CdIBr (R3m) was studied in HSE06, where its calculated minimum vertical gap between the valence and conduction bands equals 3.21 eV.
Within HSE06, Cs2InSbBr6 (Fm-3m) is found to have a calculated minimum vertical gap between the valence and conduction bands of 0.45 eV.
Zr3N3SCl (R-3m) was studied in HSE06, where its calculated minimum vertical gap between the valence and conduction bands equals 2.74 eV.
Within HSE06, LiGeCl3 (P63) is found to have a calculated minimum vertical gap between the valence and conduction bands of 4.21 eV.
Within HSE06, ordered Mg0.5Zn0.5Se (Pmc21) is found to have a calculated minimum vertical gap between the valence and conduction bands of 2.96 eV.
Within HSE06, TaOF3 (I4/m) is found to have a calculated minimum vertical gap between the valence and conduction bands of 5.85 eV.
Within HSEsol, cubic CsSnCl3 (Pm-3m) is found to have a calculated minimum vertical gap between the valence and conduction bands of 1.06 eV, a theoretical density of 3.54 g cm⁻³ and an E_compound − E_competing phases of 21 meV per atom. Measurements on it find a band gap of 2.83 eV (cubic perovskite, powder, 300 K, UV-visible diffuse reflectance). Measurements on CsSnCl3 (monoclinic, P21/c) find a density of 3.46 g/cm³ (single crystal, X-ray density).
Within PBE, AlGa2S3Cl3 (P1) is found to have a calculated minimum vertical gap between the valence and conduction bands of 3.44 eV.
Within PBE0, SrF2 (P4/nmm) is found to have a calculated minimum vertical gap between the valence and conduction bands of 9.52 eV, a theoretical density of 4.55 g cm⁻³ and an E_compound − E_competing phases of 97 meV per atom. In the lab, SrF2 (fluorite, Fm-3m) shows a density of 4.24 g/cm³.
Within r2SCAN, ThNI (P4/nmm) is found to have a calculated minimum vertical gap between the valence and conduction bands of 3.16 eV.
Cs2GeI2Br4 (C2/m) was studied in HSEsol, where its calculated minimum vertical gap between the valence and conduction bands equals 0.74 eV, its calculated fundamental gap including spin–orbit effects equals 0.75 eV, its theoretical density equals 4.47 g cm⁻³ and its E_compound − E_competing phases equals 58 meV per atom.
Within r2SCAN, CrFeMn2O6 (R3) is found to have a calculated minimum vertical gap between the valence and conduction bands of 0.67 eV.
Within HSE06, CuCl (Fm-3m) is found to have a calculated minimum vertical gap between the valence and conduction bands of 4.23 eV. Experiment gives CuCl (F-43m) a band gap of 3.4 eV (direct).
Within r2SCAN+U, V2FeAg2RbO8 (P-3) is found to have a calculated minimum vertical gap between the valence and conduction bands of 2.20 eV.
ordered K0.5Na0.5MgF3 (Fm-3m) was studied in PBE, where its calculated minimum vertical gap between the valence and conduction bands equals 6.30 eV.
CdRbP (I41md) was studied in HSEsol, where its calculated minimum vertical gap between the valence and conduction bands equals 0.50 eV, its theoretical density equals 4.61 g cm⁻³ and its E_compound − E_competing phases equals 157 meV per atom.